PBEsol run on TiN in P63/mmc finished: net moment = 0.00 μB per atom
r²SCAN run on Ba5Zn44P10 in Cmmm finished: net moment = 0.00 μB per atom
HSE06 run on FrLaO2 in I-42d finished: computed least direct gap = 3.35 eV, density = 5.96 g/cm³, energy above competing phases = 37 meV/atom
r2SCAN+rVV10 run on Li4CuCl5 in P63mc finished: net moment = 0.00 μB per atom
PBEsol run on CsCl-type CaTl finished: volume = 27.9 Å³ per atom [measured: volume 28.47 Å³/atom (diffraction)]
r2SCAN+rVV10 run on RbNbB6O12 in R-3c finished: net moment = 0.00 μB per atom
r2SCAN, of the electrons alone, at long wavelengths run on Sr2O(CN2) in R-3m finished: refractive index = 1.802, birefringence = 0.259
HSE06 run on CsYMgTe3 in Cmcm finished: computed least direct gap = 2.58 eV
r²SCAN run on WRe2Se4 in P-1 finished: electronic permittivity = 11.31, lowest optical vibration = 85 cm⁻¹, highest vibration at Γ, with the longitudinal shift = 291 cm⁻¹, largest principal refractive index = 3.44, mean Born charge of W = 1.48 e
r²SCAN run on C3H in P63/mcm finished: computed least direct gap = 2.76 eV
r²SCAN run on NaAsSe2 in Pm, gap: own, wavelength: 589, thickness: 500 finished: computed height of the onset of absorption above the band gap = 0.18 eV, computed Kane energy of the transition across the least direct gap = 1.90 eV
r²SCAN run on BaGaSn in P63mc finished: net moment = 0.00 μB per atom
r2SCAN+rVV10 run on BaAl2TeI6 in P1 finished: energy of formation = -1.10 eV per atom
PBEsol run on SrEuTi2O5 in P4/mmm finished: rise of pressure for each kelvin at fixed volume and 300 K by PBEsol = 4.82 MPa/K, mismatch of the mean linear thermal expansion from 300 to 1000 K with 11 × 10⁻⁶/K by PBEsol = 2.1 10⁻⁶/K
PBEsol with the coupling to phonons run on Lu2RuTl in P4/mmm finished: Sommerfeld coefficient γ = 5.05 mJ/(mol K²)
r²SCAN run on Rb2NaBN2 in I4/mmm finished: energy of formation = -0.41 eV per atom
PBEsol, quasi-harmonic to first order run on PdP3 in Im-3 finished: mean linear thermal expansion at 300 K by PBEsol = 7.8 10⁻⁶/K, mean linear thermal expansion from 300 to 1000 K by PBEsol = 8.9 10⁻⁶/K, mean Grüneisen parameter at 300 K by PBEsol = 1.33, thermal pressure coefficient at 300 K by PBEsol = 2.87 MPa/K
r2SCAN+rVV10 run on ordered Na0.5Li0.5MgAs in P-4m2 finished: density = 3.01 g/cm³, energy above competing phases = 54 meV/atom, cohesive energy = 2.86 eV/atom
HSE06 run on RbBaP in F-43m finished: computed least direct gap = 1.86 eV
r²SCAN run on Ra2Pd2Cd in Immm finished: plasma energy in r2SCAN = 3.88 eV, resistivity at 300 K of a square wire 8 nm wide in r2SCAN = 59.0 μΩ cm, phonon-limited resistivity at 77 K by Ziman's formula in r2SCAN = 14.94 μΩ cm, rise of the phonon-limited resistivity with temperature at 300 K in r2SCAN = 0.34 % per K, Drude lifetime of the electrons at 300 K in r2SCAN = 5.3 fs, ratio of the highest to the lowest resistivity by direction = 1.89
PBEsol run on Y3ZnCl3 in Pm-3m finished: density = 4.30 g/cm³, states at Fermi level = 0.13 per eV per atom
HSE06 run on RaBeO2 in Cmce finished: computed band gap = 5.30 eV
r²SCAN run on LiPdCuAu in P4/nmm finished: net moment = 0.00 μB per atom
r²SCAN run on Al3PS6 in R-3 finished: energy of formation = -0.82 eV per atom
r²SCAN run on TbNi2CuSi6 in Cmcm finished: volume = 14.5 Å³ per atom
r2SCAN+rVV10 run on NaCdSb in Pnma finished: computed Kane energy of the transition across the least direct gap = 0.00 eV
PBEsol run on Mg2AlSi3 in P4/mmm, wavelength: 250, thickness: 10 finished: least plasma energy over polarisations = 7.19 eV, reflectance at 250 nm = 86 %, plasmonic quality −ε1/ε2 at 250 nm = 3.58, lightness L* = 89, redness a* = -2, yellowness b* = -4
at 0 K, r2SCAN run on RbMoO2N in Cm finished: largest clamped Pockels coefficient r = 124.74 pm/V, clamped n³r in the best direction = 1416.7 pm/V, largest clamped n³r over the permittivity along the field = 37.24 pm/V
r²SCAN run on L12 LuAl3 finished: net moment = 0.00 μB per atom
HSE06 run on Cs2ZrSeCl4 in P4/mmm finished: computed least direct gap = 2.97 eV
HSE06 run on InSb2S4Cl in C2/m finished: computed band gap = 1.88 eV
r²SCAN run on NaSrAg4 in F-43m finished: density = 6.71 g/cm³, energy above competing phases = 12 meV/atom, states at Fermi level = 0.47 per eV per atom